Computed values

According to HSE06, double perovskite FeCrLa₂O₆ (#148) has a magnetic moment of 0.20 μB per atom.
According to GGA-PBE, fcc Ir (Fm-3m) has an elastic constant C44 of 258.9 GPa, a Poisson's ratio (Hill average) of 0.247, a longitudinal speed of sound in a polycrystal of 5.392 km/s, a transverse speed of sound in a polycrystal of 3.125 km/s and an elastic Debye temperature of 423.2 K. Measurements on Ir (Fm-3m) find a C44 of 256 GPa (single crystal, 300 K), a Poisson's ratio of 0.26, a longitudinal speed of sound of 5.32 km/s (polycrystal), a transverse speed of sound of 3042 m/s (polycrystal, 293 K) and a Debye temperature of 420 K (calorimetric, limit T to 0 K).
According to PET-OMAD-S (machine-learned potential), AlGa₂P₂Sb (#156) has a shear modulus (Hill average) of 35.90 GPa, a Young's modulus (Hill average) of 91.56 GPa, an elastic constant C11 of 118.8 GPa, an elastic constant C12 of 45.52 GPa, an elastic constant C13 of 35.41 GPa and an elastic constant C33 of 141.2 GPa.
At the GGA-PBEsol level, CsNiCl3-type CdCsBr₃ ([11-20], [1-100] shear strain component = +5.4%) shows a lowest optical phonon at the zone centre (negative if imaginary) of 19.60 cm⁻¹, a mean electronic relative permittivity of 3.571 and a long-wavelength refractive index (mean over directions) of 1.890. In the lab, unstrained CdCsBr3 (hexagonal, P63/mmc) shows a refractive index of 1.76 (at 1000 nm).
At the r²SCAN level, a 2D slab of MgP₂SnS₆ (biaxial in-plane strain ε = +1.6%) shows a mean distance to the nearest neighbour of 2.190 Å, a height between the outermost atoms of 3.318 Å, a shortest distance from S to its first shell of neighbours of 2.035 Å and a longest distance from S to its first shell of neighbours of 2.035 Å.
At the GGA-PBE level, Sn₂Cd₃Pt₃ (#6) (uniaxial strain ε = +2% along [001]) shows a density of states within about 0.2 eV of the Fermi level of 0.365 states/eV per atom, an energy relative to the unstrained cell of 0.857 meV/atom and a uniaxial stress, positive in tension of 0.541 GPa.
According to GGA-PBE, Al₅In (#10) has a mean distance from the In site to its 12 nearest neighbours of 3.009 Å.
According to BLYP, CoCuAl2 (P4/mmm) has a magnetic moment of 0.10 μB per atom.
At the PW91 level, ordered AlAs₀.₅Sb₀.₅ (#160) shows an electron effective mass of 0.08 electron masses.
At the PET-OMat-S (machine-learned potential) level, NiZnSn2 (P-3m1) shows a volume of 19.7 Å³ per atom.
At the SevenNet-0 (machine-learned potential) level, ThCs₂F₆ (#189) shows a shear modulus (Hill average) of 15.65 GPa, a Young's modulus (Hill average) of 41.56 GPa, an elastic constant C11 of 64.03 GPa, an elastic constant C12 of 34.02 GPa, an elastic constant C13 of 18.08 GPa and an elastic constant C33 of 94.73 GPa.
At the PBE0 level, WZrO₅ (#107) shows a calculated band gap of 3.51 eV.
At the HSE06 level, ScAl2BN4 (P3m1) shows a calculated smallest direct gap of 3.539 eV.
According to SevenNet-0 (machine-learned potential), Sn₃GeSi₂N₈ (#6) (+0.75% equibiaxial strain in (001)) has an energy relative to the unstrained cell of 0.816 meV/atom and a mean in-plane stress, positive in tension of 1.249 GPa.
According to LAK, VHfO₄ (#115) (at p = 3 GPa) has a magnetic moment of 0.17 μB per atom.
According to revPBE, wurtzite GaAs (under uniaxial strain of -2.25% in the [11-20] direction, other dimensions fixed) (remark: doubtful: the gap is so narrow that the bands may be crossed or inverted) has a calculated smallest direct gap of 0.072 eV. Measurements on unstrained GaAs (sphalerite, F-43m) find a band gap of 1.42 eV (298 K).
According to PET-OMat-S (machine-learned potential), NiPdGeSi (#6) has a bulk modulus of 135 GPa.
At the AM05 level, ordered In₀.₆Al₀.₄As (#119) (using the In₃Al₂P₅ cell parameters) shows a hole mass (harmonic mean over directions) of 0.161 m_e.
According to MACE-MPA-0 (machine-learned potential), SnZrPb₂O₆ (#38) has a lowest optical phonon at the zone centre (negative if imaginary) of -73.35 cm⁻¹.
At the PBE+D3(BJ) level, SnNbS₄ (#12) (+2.4% equibiaxial strain in (100)) shows a density of states within about 0.2 eV of the Fermi level of 0.390 states/eV per atom, an energy relative to the unstrained cell of 9.343 meV/atom and a mean in-plane stress, positive in tension of 2.985 GPa.
According to GGA-PBEsol, 27R-SiC (under uniaxial strain of -2.4% in the [1-100] direction, other dimensions fixed) has a hole mass (harmonic mean over directions) of 0.679 m_e, an energy relative to the unstrained cell of 9.578 meV/atom and a uniaxial stress, positive in tension of -12.45 GPa. When unstrained SiC (4H, P63mc) is measured, the hole mass is 1 m_e (300 K).
According to GFN1-xTB (tight binding), Ge (#63) has a shear modulus (Hill average) of 25.72 GPa, a Young's modulus (Hill average) of 67.67 GPa, a Poisson's ratio (Hill average) of 0.315, a Vickers hardness (empirical estimate) of 3.884 GPa, a longitudinal speed of sound in a polycrystal of 4.533 km/s and a transverse speed of sound in a polycrystal of 2.354 km/s. When Ge (Fd-3m) is measured, the shear modulus is 54.6 GPa, the Young's modulus is 130 GPa, the Poisson's ratio is 0.26 (296 K), the longitudinal speed of sound is 5.41 km/s and the transverse speed of sound is 3.1 km/s (293 K). When Ge (diamond, Fd-3m) is measured, the Vickers hardness is 780 kgf/mm².
According to PBEsol0, Li2CuCl3 (P-3m1) has a calculated band gap of 5.15 eV.
According to MACE-MPA-0 (machine-learned potential), ordered Ba₀.₅Sr₀.₅O (#166) (-3% equibiaxial strain in (0001)) has a volume of 18.8 Å³ per atom.
According to HSEsol, a 2D slab of Ti₂HfSe₆ (+2.4% in-plane uniaxial strain perpendicular to the shortest lattice vector, other dimensions fixed) (remark: doubtful: the step to a band edge, which was taken from another method's bands, may not hold here) has a calculated band gap of 0.29 eV.
At the r²SCAN level, VSn₃RbO₉ (#188) shows a magnetic moment of 0.00 μB per atom.
According to MACE-MPA-0 (machine-learned potential), YSc2In2N5 (Imm2) has a volume of 12.8 Å³ per atom.
According to GGA-PBEsol, NiMnLa₂O₆ (#225) has a formation energy of -2.55 eV per atom.
According to MACE-MPA-0 (machine-learned potential), Mn₂Rh₂SbPb₃ (#6) has a volume of 22.3 Å³ per atom.
According to r²SCAN, antiperovskite Sc3AlC (Pm-3m) has a shear modulus (Hill average) of 89.85 GPa, a Young's modulus (Hill average) of 209.8 GPa, an elastic constant C11 of 232.4 GPa, an elastic constant C12 of 41.49 GPa, an elastic constant C44 of 86.30 GPa and a Poisson's ratio (Hill average) of 0.167.
According to PBE+rVV10L, CdTi₂Si (#47) has a density of states within about 0.4 eV of the Fermi level of 0.869 states/eV per atom.
According to GGA-PBE, Sn₂ZnMgO₆ (#146) has a formation energy of -1.80 eV per atom.